[GW (G0W0 from PBE)] ordered AlP0.5As0.5 (R3m), biaxial ε∥ = +0.5%, (0001) plane: computed smallest direct gap = 2.963 eV
[MACE-MPA-0 (machine-learned potential)] Mg2Pb4SSe4Te (Amm2) (remark: without LO-TO splitting): highest zone-center phonon = 267 cm⁻¹
[PBE+D3(BJ)] ordered MoSe1.5Te0.5 (P3m1), biaxial ε∥ = -0.8%, (0001) plane (remark: doubtful): static dielectric constant = 16.5
[MACE-MPA-0 (machine-learned potential)] AlCo5RuTa (Pmm2): bulk modulus = 199 GPa
[DFT (PBE)] MgO8W2Zn (P2), biaxial ε∥ = +1%, (001) plane: longest distance from Mg to its first shell of neighbours = 2.219 Å, strain normal to the (001) plane = -0.718 %
[DFT (PBEsol)] Ru2TaTi (P4/mmm): lattice constant a = 3.063 Å, lattice constant c = 6.292 Å, density = 12.13 g/cm³, mean distance to the nearest neighbour = 2.658 Å
[HSE06 hybrid DFT] Mg2SnSiN4 (Ama2): computed band gap = 2.13 eV
[DFT (PBEsol)] N3Ta2V (P-3m1), under 1.5 GPa pressure: volume = 9.8 Å³ per atom
[PET-OMat-S (machine-learned potential)] As2Na2Ni (Cmcm): formation energy = -0.35 eV per atom
[HSE06@PBE] monoclinic gallium(III) selenide: computed smallest direct gap = 1.813 eV; vs measured: band gap 1.98 eV (β, 300 K, electrical)
[r2SCAN meta-GGA] ZrCl4 (P2/c) (remark: doubtful): hole mass (harmonic mean over directions) = 1.880 m_e
[DFT (PBE)] tantalum diselenide, two-dimensional structure, uniaxially strained by +0.75% along a shortest lattice vector: density of states within about 0.2 eV of the Fermi level = 0.810 states/eV per atom, energy relative to the unstrained cell = 0.512 meV/atom, uniaxial stress, positive in tension = 0.633 N/m
[PBEsol+D3(BJ)] AlBP2 (P-6m2), under 3 GPa pressure: computed band gap = 0.00 eV
[PBE+D3(BJ)] Bi3SbTe6 (Pm), +3% biaxial strain in the (001) plane: volume = 34.0 Å³ per atom
[r2SCAN meta-GGA] B31 nickel monosilicide, uniaxial strain ε = -1.2% along [001]: volume = 11.8 Å³ per atom; vs measured: unstrained NiSi (Pnma): volume 12.09 Å³/atom (diffraction)
[MACE-MPA-0 (machine-learned potential)] ordered Sn0.5Si0.5O2 (P2): volume = 15.9 Å³ per atom
[DFT (PBE)] Co3Fe4Ni (P4/mmm), uniaxial strain ε = +0.5% along [110]: magnetic moment = 2.16 μB per atom
[r2SCAN meta-GGA] Al3O6Sc (R3), +3.6% strain along the [0001] axis, no transverse cell relaxation: energy relative to the unstrained cell = 13.83 meV/atom, uniaxial stress, positive in tension = 13.10 GPa
[DFT (PBE)] Ge6Ni6Zr (P6/mmm): magnetic moment = 0.00 μB per atom
[rSCAN] Al2Se4Sr (Cccm), in the SrGa2Se4 lattice: computed smallest direct gap = 3.642 eV
[rev-vdW-DF2] ordered GeS0.25Se0.75 (Pm), biaxial ε∥ = -2%, (001) plane: computed smallest direct gap = 0.682 eV
[r2SCAN meta-GGA] Sn2GeSi5 (Pm), +4.5% biaxial strain in the (100) plane: energy relative to the unstrained cell = 46.63 meV/atom, mean in-plane stress, positive in tension = 6.495 GPa
[SevenNet-0+D3(BJ) (machine-learned potential)] BiCl2PrS2 (P4mm): lowest optical phonon at the zone centre (negative if imaginary) = -89.77 cm⁻¹
[PBE+D3(BJ)] ReSe4Ti (P-6m2): volume = 20.2 Å³ per atom
[SevenNet-0 (machine-learned potential)] LiAgCuSe2 (C2/m): volume = 22.2 Å³ per atom
[LAK] WSnS2Te2 (Imm2): volume = 30.5 Å³ per atom
[DFT (PBE)] TaW2Mo (P2/m), +2.25% biaxial strain in the (001) plane, other dimensions held: density of states within about 0.2 eV of the Fermi level = 0.403 states/eV per atom, mean Fermi velocity = 7.150 10⁵ m/s
[PET-MAD-S 1.6 (machine-learned potential)] Al3AsP2 (P3m1): shear modulus (Hill average) = 44.79 GPa, Young's modulus (Hill average) = 112.2 GPa, elastic constant C11 = 143.7 GPa, elastic constant C12 = 45.62 GPa, elastic constant C13 = 36.31 GPa, elastic constant C33 = 154.5 GPa
[DFT (PBE)] AlCu2InS4 (P-3m1): volume = 21.2 Å³ per atom
[optB88-vdW] indium antimonide, uniaxial strain ε = +2% along [001]: volume = 37.1 Å³ per atom; vs measured: unstrained InSb (F-43m): volume 34.12 Å³/atom (diffraction)
[r2SCAN meta-GGA] MoN6Nb2Ta2V (P-6): formation energy = -1.13 eV per atom
[DFT (PBEsol)] hafnium silicate (C2/m): volume = 11.9 Å³ per atom; vs measured: HfSiO4 (I41/amd): volume 10.73 Å³/atom (diffraction)